Computed values

VRuSi [F-43m]; DFT-LDA; cell volume per atom: 15 Å^3/atom
rhombohedral GaScN2 [R3m], on the lattice of GaAlN2; r2SCAN meta-GGA (remark: doubtful); orientationally averaged effective hole mass (harmonic average): 1.831 m0
gallium(III) antimonide (GaSb), -2.4% biaxial strain in the (001) plane; r2SCAN meta-GGA; calculated band gap: 0.5 eV [experiment: unstrained GaSb (sphalerite, F-43m): band gap = 0.7 eV]
wurtzite cadmium(II) telluride; HSE06@PBE; calculated direct gap Eg,dir: 1.485 eV [experiment: CdTe (P63mc): band gap = 1.47 eV (film, UV-Vis absorption)]
rock-salt ScAs [Fm-3m]; DFT (PBEsol); direction-averaged Drude plasma frequency: 3.141 eV; ⟨ρλ⟩ (orientational average): 37.11 10⁻¹⁶ Ω m²; polycrystalline Poisson's ratio ν (Hill average): 0.241; longitudinal wave speed cL in a polycrystal: 5.830 km/s; polycrystalline transverse sound velocity: 3.406 km/s; Debye characteristic temperature from elastic data: 415.8 K
rock-salt lutetium monosulfide; DFT (PBEsol); Debye characteristic temperature from elastic data: 294.0 K
cubic CuNi2Si [Fm-3m]; DFT (PBEsol) (remark: without LO-TO splitting); highest phonon wavenumber at q = 0 (without LO–TO splitting): 303 1/cm
tetragonal LaC2 [I4/mmm], +1% biaxial strain in the (001) plane; r2SCAN meta-GGA; resistivity–mean free path product in the basal plane: 15.27 10⁻¹⁶ Ω m²; bulk resistivity × MFP, c direction: 9.748 10⁻¹⁶ Ω m²